DFT results

Ga<sub>5</sub>AlN<sub>6</sub> in Pm; DFT (LDA); calculated band gap 2.2 eV
ordered ZnSe<sub>0.2</sub>Te<sub>0.8</sub> in Imm2; HSE06@PBE; calculated band gap 1.9 eV
Rh<sub>3</sub>Al in P-6m2; DFT-PBE; calculated band gap 0.0 eV
Cd<sub>2</sub>BeSSe<sub>2</sub> in I-4m2; PBE0; calculated band gap 2.8 eV
Ta<sub>2</sub>Nb<sub>2</sub>CN<sub>3</sub> in P-6m2; SCAN; calculated band gap 0.0 eV
Bi<sub>2</sub>Sr<sub>2</sub>CaCu<sub>2</sub>O<sub>8</sub> in I4/mmm, at 1.5 GPa; DFT (r2SCAN); calculated band gap 0.0 eV
WHfSi2O8 in Pm; DFT (r2SCAN); calculated band gap 0.0 eV
CuAu-ordered GaP<sub>0.5</sub>As<sub>0.5</sub> in P-4m2; B3LYP; calculated band gap 2.4 eV; vs experimental value: GaP0.5As0.5 (alloy, F-43m): band gap = 2.0 eV (300 K)
rutile HfO2 in P42/mnm; GW (G0W0@PBE); calculated band gap 5.8 eV; vs experimental value: HfO2 (phase not stated): band gap = 5.8 eV (approximate)
AlBN<sub>2</sub> in P3m1, at 2 GPa; GW (G0W0@PBE); calculated band gap 5.5 eV
GaAl<sub>2</sub>N<sub>3</sub> in Cm, Cm configuration, 39% heteroatomic pairs; revPBE+D3; calculated band gap 3.2 eV; vs experimental value: GaAl2N3 (alloy, P63mc): band gap = 4.87 eV (film, optical transmittance and reflectance)
ordered Si<sub>0.125</sub>Ge<sub>0.875</sub> in Cm, -1% (010) biaxial strain; DFT (r2SCAN) (remark: doubtful: the gap is so narrow that the bands may be crossed or inverted); calculated band gap 0.1 eV
ordered GaAs<sub>0.25</sub>Sb<sub>0.75</sub> in R3m; DFT-PBEsol; calculated band gap 0.0 eV; vs experimental value: GaAs0.25Sb0.75 (alloy, F-43m): band gap = 0.68 eV (polycrystal, 300 K, optical)
lanthanum scandium oxide in P-3m1; hybrid DFT (HSE06); calculated band gap 4.7 eV; vs experimental value: LaScO3 (Pnma): band gap = 6.0 eV (onset of optical conductivity)
ordered W<sub>0.5</sub>Mo<sub>0.5</sub>Se<sub>2</sub> in P-6m2, strained +1.2% in shear between [1-100] and [11-20]; GW (G0W0@PBEsol); calculated band gap 1.1 eV; vs experimental value: W0.5Mo0.5Se2 (monolayer, P63/mmc): optical gap = 1.65 eV (monolayer, 12 K, photoluminescence)
InGa<sub>3</sub>As<sub>2</sub>Sb<sub>2</sub> in Pm, -3% (001) biaxial strain; DFT (LDA); calculated band gap 0.0 eV
WSeTe, sheet, +2.25% uniaxial strain along a shortest lattice vector, other dimensions held; HSE06@PBE; calculated band gap 1.8 eV
TaWMo2 in Cmm2; WC; calculated band gap 0.0 eV
PdAuAl<sub>4</sub> in R-3m, at 5 GPa; DFT-PBE; calculated band gap 0.0 eV
SnHf<sub>2</sub>SiO<sub>8</sub> in Cmm2, lattice parameters set to SnGe<sub>2</sub>SiO<sub>8</sub> values; HSEsol; calculated band gap 5.4 eV
SrGa2As2 in P21/c, -3% biaxial strain in the (001) plane, other dimensions held; HSE06@PBE (remark: doubtful: the k-points may have missed a band edge, or a crossing of bands); calculated band gap 1.7 eV
LaPd<sub>2</sub>Ge<sub>2</sub> in I4/mmm, strained +4.5% in shear between [100] and [001]; DFT-PBE; calculated band gap 0.0 eV; vs experimental value: unstrained LaPd2Ge2 (I4/mmm): band gap = 0 eV (a metal, no gap)
ZnSnS2 in P4mm; LDA (VWN); calculated band gap 0.0 eV
cubic trilithium bismuthide in Fm-3m, -2.25% [111] uniaxial strain, lateral dimensions fixed; DFT-PBEsol; calculated band gap 0.3 eV; vs experimental value: unstrained Li3Bi (Fm-3m): band gap = 0.7 eV (thermal gap)
α-germanium(II) selenide in Pnma; rVV10; calculated band gap 0.8 eV; vs experimental value: band gap = 1.2 eV (optical)
AgAu2N in P4/mmm, +1% biaxial strain in the (001) plane; PW91; calculated band gap 0.0 eV
WC-type niobium(III) nitride, lattice parameters set to WN values; SCAN; calculated band gap 0.0 eV; vs experimental value: unstrained NbN (phase not stated): band gap = 0 eV (a metal, no gap)
Pb<sub>4</sub>S<sub>2</sub>SeTe in I-4m2; DFT (r2SCAN); calculated band gap 0.4 eV
ZrPbS<sub>4</sub> in P3m1; PBE0@PBE; calculated band gap 1.5 eV
Ba<sub>2</sub>LaTaO<sub>6</sub> in C2/m, -1% (001) biaxial strain; DFT-PBE; calculated band gap 3.6 eV
Au<sub>2</sub>CuInSn<sub>4</sub> in P2/m; DFT (LDA); calculated band gap 0.0 eV
lanthanum yttriate in P3m1, +1% (0001) biaxial strain; PBE0@PBE; calculated band gap 6.6 eV